DFT results

r2SCAN+D4 gives a (10-10) slab of Cd3 Mg1 O6 Zn2 (P31m) (film thickness 15.2 Å) a valence band maximum below the vacuum level of 5.82 eV.

r2SCAN gives the Bi_Pb defect (next to 4 Se and 2 Te) in Pb4 Se3 Te1 (Pm-3m) (1/16 substitution) a theoretical largest energy gap near the Fermi level of 0.219 eV and a theoretical E_LUMO − E_HOMO of 0.000 eV.

MACE-MPA-0 (machine-learned potential) gives a neutral Mo vacancy (site 1 of 2) in MoN (P63/mmc) (32-atom cell, Mo-rich) a formation energy of 0.90 eV.

HSE06@PBE predicts that Mg2 N4 Si1 Sn1 (I-4) has a theoretical largest energy gap near the Fermi level of 3.230 eV and a theoretical E_LUMO − E_HOMO of 3.230 eV.

HSE06 gives a (11-20) slab of As1 Br1 Cd2 (P3m1) (film thickness 8.9 Å) a theoretical VBM–CBM gap of 1.55 eV.

PBE0@PBE predicts that m-zirconium dioxide has a theoretical smallest direct gap of 6.385 eV. Experimentally, it has a smallest direct gap of 5.3 eV (monoclinic, electron energy loss spectroscopy).

r2SCAN gives a (110) film of iron monoaluminide (~8 Å thick, outermost Al replaced by Rh) a mean density of states in a window of roughly ±0.2 eV centred on E_F of 0.633 states/eV per atom, a DOS spin polarization near E_F of -48.27 % and a largest on-site spin moment of 3.345 μ_B.

PBE predicts that zinc metastannate (C2/m) has a theoretical smallest direct gap of 1.592 eV. When ZnSnO3 (R-3) is measured, the band gap is 3.7 eV (powder, optical absorption).